- tetragonal ordered YIn0.2Al0.8 (P4/mmm, #123): DFT-PBEsol E_form -0.46 eV/atom
- Ta2Ti3WRu6 (Immm): DFT (r2SCAN) cell volume per atom 15.0 Å3/atom
- orthorhombic Sr2SnO4 (distrontium stannate) (Cmce, #64): DD-RSH-CAM theoretical maximum bandgap in the neighbourhood of the Fermi energy 6.218 eV, theoretical energy separation between the highest filled and lowest empty states 6.218 eV; vs measured: optical gap 4.6 eV (roughly, at an unstated temperature, by optical absorption)
- KCuTe, film with its surfaces parallel to the (11-20) planes, approximately 11 Å thick, indexed in the ordered unit cell, with Na on the outermost K sites: DFT (r2SCAN) VBM depth below vacuum 4.55 eV
- orthorhombic VFe2Pd6 (Fmmm, #69): DFT-PBEsol (remark: doubtful) N(E) within ~0.4 eV of E_F 0.783 states/eV per atom, near-E_F spin polarization -44.82 %, max. atomic spin moment m_s 2.904 μ_B
- orthorhombic AgInHfS4 (Imma, #74), substitutional Ge on the In site (Ge_{In}), substituted fraction x = 1/4: DFT (r2SCAN) substitutional energy 1.66 eV
- GdNiO3 (Pnma), N substituting for O (4-fold site), 1 in 24: hybrid DFT (HSE06) max. atomic spin moment m_s 6.936 μ_B
- hexagonal Ta3NbC2N2 (P-6m2, #187): hybrid DFT (HSE06) N(E) within ~0.4 eV of E_F 0.418 states/eV per atom
- Sc4BiTe3 (Cmmm): DFT-PBEsol incompressibility 69 GPa
- tetragonal La2Pt3AgSn4 (P-4m2, #115), substitutional Ge on the Sn site (Ge_{Sn}) (site 2 of 3), substituted fraction x = 1/16: DFT (r2SCAN) substitutional energy 0.09 eV
- triclinic Cr5NiS8 (P-1, #2): vdW-DF-cx (remark: not the ground state) magnetic moment 0.82 Bohr magnetons per atom
- trigonal BaYCu2Ge2 (P-3m1, #164), substitutional Ca on the Ba site (Ca_{Ba}), substituted fraction x = 1/4: DFT-PBEsol N(E) within ~0.4 eV of E_F 0.417 states/eV per atom